- CsWO3(OH) (#4): r2SCAN volume 16 Å³ per atom
- PdIn2Te3 (#166): r2SCAN volume 27 Å³ per atom
- PbSnS2 (P21/m): r2SCAN+rVV10 volume 25 Å³ per atom
- Ge3Br2Cl4 (#2): r2SCAN+rVV10 volume 28 Å³ per atom
- RbB2F7 (#1): r2SCAN+rVV10 volume 14 Å³ per atom
- rhombohedral DyOF: r2SCAN volume 13 Å³ per atom
- Mn2Fe2BeB4 (#71): r2SCAN volume 9 Å³ per atom
- Cs2KSb (#216): r2SCAN volume 45 Å³ per atom
- Tl2BaSe2 (#164): r2SCAN+rVV10 volume 34 Å³ per atom
- LiSrTl2 (#225): r2SCAN volume 28 Å³ per atom
- N-phase NaNbO3: r2SCAN+rVV10 volume 12 Å³ per atom [experimental value: volume = 11.93 Å³/atom (84 K, diffraction)]
- TaON (Pca21): r2SCAN volume 10 Å³ per atom [experimental value: TaON (P21/c): volume = 10.66 Å³/atom (diffraction)]